Computed values

Calculations on BiF3 (P63cm) with rev-vdW-DF2 yield a cell volume per atom of 13.2 Å^3/atom. When BiF3 (Fm-3m) is measured, the volume is 12.09 Å³/atom (295 K, diffraction).
Calculations on In4PtIrLi (P4/mmm) with DFT-r2SCAN yield a cell volume per atom of 19.2 Å^3/atom.
Calculations on CuLaTeS (P21/c) with r2SCAN+rVV10 yield a cell volume per atom of 23.4 Å^3/atom. In the lab, CuLaTeS (P21/c) shows a volume of 23.46 Å³/atom (153 K, diffraction).
Calculations on CaHg2B6O12 (P-1) with DFT-HSE06 yield a cell volume per atom of 12.6 Å^3/atom.
With DFT-r2SCAN, we obtain for CdNdOBr3 (P-3m1) a cell volume per atom of 27.2 Å^3/atom.
Calculations on CaI2·H2O (Imm2) with r2SCAN+rVV10 yield a cell volume per atom of 21.5 Å^3/atom.
Calculations on Li3La7B8O24 (P1) with DFT-r2SCAN yield a cell volume per atom of 11.9 Å^3/atom.
Calculations on PON (C2) with DFT-r2SCAN yield a cell volume per atom of 12.7 Å^3/atom.